Tm2Cu(SO4)2(TeO3)2 (P-1): theory against experiment

Volume: calculated: r2SCAN+U 13.01 Å³/atom; DFT (r2SCAN) 12.99 Å³/atom | measured: 13.17 Å³/atom (298 K, diffraction)